With PBE+U, we obtain for BaErVO4 [P212121, orthorhombic] a formation energy of -3.1 eV/atom. With AM05, we obtain for L12 Fe3Ga (remark: doubtful: it includes the strain energy of another functional's geometry) a formation energy of -0.1 eV/atom. With r2SCAN, we obtain for SbVS4 [P-6m2, hexagonal] (magnetic ordering: ferromagnetic) (remark: doubtful: it includes the strain energy of another functional's geometry) a formation energy of -0.4 eV/atom. Calculations on Na2S (sodium sulfide) [P63/mmc, hexagonal] with PET-OMAD-S (machine-learned potential) yield a formation energy of -1.0 eV/atom. In the lab, Na2S (Fm-3m) shows a formation enthalpy of -1.26 eV/atom (298 K). Calculations on CdHgZn2Se4 [P3m1] with PBE (remark: doubtful: it includes the strain energy of another functional's geometry) yield a formation energy of -0.5 eV/atom. With r2SCAN, we obtain for NiGa4 [I4/mmm, tetragonal] a formation energy of -0.1 eV/atom. Calculations on CsCl-type LiAg [Pm-3m, cubic] with PBEsol yield a formation energy of -0.2 eV/atom. With PBE, we obtain for SnO2 (tin dioxide) [I-4, tetragonal] a formation energy of -1.2 eV/atom. In experiments on SnO2 (P42/mnm), the formation enthalpy is -577.6 kJ/mol (298 K). With PBE, we obtain for B1-molybdenum mononitride [Fm-3m, cubic] a formation energy of -0.1 eV/atom. Measurements on MoN (phase not stated) find a formation enthalpy of -70 kJ/mol. With r2SCAN+D4, we obtain for ordered InGa0.5Al0.5O3 [P-6m2, hexagonal] (remark: doubtful: it includes the strain energy of another functional's geometry) a formation energy of -2.3 eV/atom. Calculations on a sheet of PbTaVS6 with LDA yield a formation energy of -0.7 eV/atom. With PBE, we obtain for HfSnO4 [P21/c, monoclinic] a formation energy of -2.5 eV/atom. With LDA, we obtain for NbWCN [P3m1] (remark: doubtful: it includes the strain energy of another functional's geometry) a formation energy of -0.6 eV/atom. Calculations on Zn3P2 (zinc phosphide) [Ia-3, cubic] with MACE-MPA-0 (machine-learned potential) yield a formation energy of -0.2 eV/atom. When Zn3P2 (P42/nmc) is measured, the formation enthalpy is -160 kJ/mol (298 K, thermochemical tables). Calculations on TiNbCr2C2 [P4mm, tetragonal] with PBE (remark: doubtful: it includes the strain energy of another functional's geometry) yield a formation energy of -0.5 eV/atom. With LDA, we obtain for ordered Pb3SnSe3.5Te0.5 [Pm, monoclinic] a formation energy of -0.5 eV/atom.